{"compound": "rock-salt rubidium bromide", "method": "DFT (PBEsol)", "volume per atom [Å³ per atom]": 40.4, "experiment": "volume 40.65 Å³/atom (diffraction)"}
{"compound": "PbCdTe2", "space_group": "P-6m2, no. 187", "method": "rev-vdW-DF2", "volume per atom [Å³ per atom]": 41.7}
{"compound": "Co3NiSi4", "space_group": "R3, no. 146", "system": "+2% biaxial strain in the (11-20) plane", "method": "GFN1-xTB (tight binding)", "volume per atom [Å³ per atom]": 11.9}
{"compound": "LaAgOTe", "space_group": "P3m1", "method": "DFT (PBEsol)", "volume per atom [Å³ per atom]": 25.1}